Computed values

compound	symmetry	system	functional	remark	result	expt.
GaIn3S4	-	two-dimensional crystal, cell parameters taken from In3GaSe4	DFT (PBEsol)	doubtful	ionization energy 6.18 eV	-
rock-salt HfN	Fm-3m	-0.8% biaxial strain in the (001) plane	DFT (PBE)	without LO-TO splitting	highest zone-center phonon 510 cm⁻¹	-
Ba2FeTaO6	P4/mmm	+2.4% uniaxial strain along [100]	DFT (PBE)	not the ground state	density of states within about 0.2 eV of the Fermi level 0.236 states/eV per atom; spin polarisation near the Fermi level -57.26 %; largest spin moment on one atom 3.604 μB; energy relative to the unstrained cell 5.232 meV/atom; uniaxial stress, positive in tension 5.106 GPa	-
Ga3InSb3As	P3m1	-	DFT (r2SCAN)	-	bulk modulus 53 GPa	-
TaAlO4	Cmmm	biaxially strained by -1% in the (100) plane	HSE06@PBE	-	computed smallest direct gap 3.677 eV	-
Zn10SSe8Te	Cm	biaxially strained by -2% in the (001) plane	DFT (PBEsol)	-	volume 22.0 Å³ per atom	-
rock-salt LiCl	-	biaxially strained by +2% in the (110) plane	DFT (PBEsol)	-	static dielectric constant 13.2	unstrained LiCl (Fm-3m): static permittivity 12 (table mostly at 300 K)
Zr3STe5	P3m1	biaxially strained by -2% in the (0001) plane	PBE+D3(BJ)	-	lattice constant a 3.758 Å; lattice constant c 19.55 Å; density 6.554 g/cm³; mean distance to the nearest neighbour 2.803 Å; shortest distance from S to its first shell of neighbours 2.547 Å; longest distance from S to its first shell of neighbours 2.547 Å	-
LiAgP2S6	C2	-	PW91	-	electron effective mass 1.65 electron masses	-
perovskite NiKF3	-	ε_biax = +1.5% in the (001) plane, all other strains zero	MACE-MPA-0 (machine-learned potential)	not the ground state	energy relative to the unstrained cell 2.828 meV/atom; mean in-plane stress, positive in tension 2.138 GPa	-
Ti2BiLiO6	P4/mmm	-	mBJ	doubtful	hole mass (harmonic mean over directions) 1.671 m_e	-
NiCl2	-	two-dimensional crystal, under an in-plane biaxial strain of +1.2%	DFT (PBE)	-	largest spin moment on one atom 1.464 μB; energy relative to the unstrained cell 2.026 meV/atom; mean in-plane stress, positive in tension 0.760 N/m	-
Sn3SeTe2	P-3m1	-	DFT (PBE)	-	volume 31.1 Å³ per atom	-
HfTe5	Cmcm	-	SevenNet-0+D3(BJ) (machine-learned potential)	-	volume 31.5 Å³ per atom	volume 32.95 Å³/atom (diffraction)
W5Nb	Cmmm	-	PET-MAD-S 1.6 (machine-learned potential)	-	bulk modulus 210 GPa	-
rutile GeO2	-	-	DFT (PBEsol)	doubtful: it includes the strain energy of another functional's geometry	formation energy -1.76 eV per atom	formation enthalpy -580.2 kJ/mol, or -2.0045 eV/atom (crII, 298.15 K)
PtTaSe4	P2/m	-	DFT (PBE)	doubtful: it includes the strain energy of another functional's geometry	formation energy -0.47 eV per atom	-
PdPtGeSi	P21/m	biaxially strained by -1% in the (001) plane	DFT (PBE)	-	lattice constant a 5.686 Å; lattice constant b 3.577 Å; lattice constant c 6.246 Å; density 10.52 g/cm³; mean distance to the nearest neighbour 2.463 Å; shortest distance from Ge to its first shell of neighbours 2.546 Å	-
HgAg3	Pm-3m	-	vdW-DF-cx	-	density of states within about 0.2 eV of the Fermi level 0.257 states/eV per atom; mean Fermi velocity 13.16 10⁵ m/s	-
SnO2	I41/amd	cell parameters taken from TiO2	DFT (PBE)	without LO-TO splitting	highest zone-center phonon 939 cm⁻¹	unstrained SnO2 (rutile, P42/mnm): highest zone-centre phonon 777 cm⁻¹ (single crystal, B2g mode)
HgMg2SeTe2	P3m1	-	HSEsol	-	computed band gap 1.33 eV	-
Ni9PtMn2	P4/mmm	-	DFT (PBE)	-	density of states within about 0.4 eV of the Fermi level 1.195 states/eV per atom; spin polarisation near the Fermi level -28.35 %; largest spin moment on one atom 3.369 μB	-
Cu2AgNi	P2	-	SevenNet-0 (machine-learned potential)	-	volume 13.2 Å³ per atom	-
NiPd2Co	P4/mmm	biaxially strained by +3% in the (110) plane	RPBE	-	magnetic moment 0.87 μB per atom	-
pyrophanite (MnTiO3)	R-3	-	DFT (PBEsol)	-	volume 10.5 Å³ per atom	volume 10.89 Å³/atom (diffraction)
LiTaS2	P63/mmc	-	DFT (PBE)	-	volume 18.8 Å³ per atom	-
Cd4SSe2Te	Pm	+2.25% biaxial strain in the (010) plane	DFT (PBEsol)	-	volume 29.2 Å³ per atom	-
GeSiO4	P21	+0.8% [001] uniaxial strain	DFT (PBEsol)	doubtful	mean distance to the nearest neighbour 1.665 Å	-
PtSnS2Se2	P3m1	-	rev-vdW-DF2	-	formation energy -0.40 eV per atom	-
WMoN	I41md	+1% uniaxial strain along [110]	PET-MAD-S 1.6 (machine-learned potential)	-	energy relative to the unstrained cell 1.258 meV/atom; uniaxial stress, positive in tension 3.192 GPa	-
rock-salt ZrN	Fm-3m	-	PET-OMAD-S (machine-learned potential)	-	bulk modulus 241 GPa	bulk modulus 248 GPa
NbBiTe4	P21/m	at 2 gigapascals	r2SCAN+D3(BJ)	-	volume 28.5 Å³ per atom	-